{"compound": "MgCdO2", "space_group": "P4/mmm", "system": "(110) surface, 9.2 Å film", "method": "PW91", "calculated band gap [eV]": 0.49}
{"compound": "GeSi2N4", "space_group": "Pm", "system": "selenium on the nitrogen site (site 4 of 8), 1 in 16", "method": "DFT-PBEsol", "remark": "doubtful", "substitution energy [eV]": 5.49}
{"compound": "CaF2-type CoSi2", "method": "PET-OMat-S (machine-learned potential)", "volume [Å³/atom]": 12.8, "measured": "volume = 12.87 Å³/atom (diffraction)"}
{"compound": "WHfN2", "space_group": "P-6m2", "system": "neutral hafnium-on-tungsten antisite defect, 36-atom cell, from the pure elements", "method": "DFT-PBE", "remark": "doubtful", "defect formation energy [eV]": -2.89}
{"compound": "Sc3In3Ga2BAl3N12", "space_group": "P3", "method": "r2SCAN+D3(BJ)-ATM", "energy of formation [eV/atom]": -0.98}
{"compound": "α-Co (0001) surface", "space_group": "P63/mmc", "system": "11.9 Å film", "method": "DFT-PBEsol", "work function [eV]": 5.15, "measured": "work function = 5.1 eV (hcp, (0001) face, 300 K, photoemission)"}
{"compound": "BeZnO2", "space_group": "P3m1", "method": "optB86b-vdW", "remark": "doubtful: it includes the strain energy of another functional's geometry", "energy of formation [eV/atom]": -2.13}
{"compound": "As2Sb2SeTe4S", "system": "freestanding sheet", "method": "MACE-MPA-0 (machine-learned potential)", "energy of mixing from As2Sb2SeTe5 and As2Sb2SeS5 as such sheets [meV/atom]": 11.35}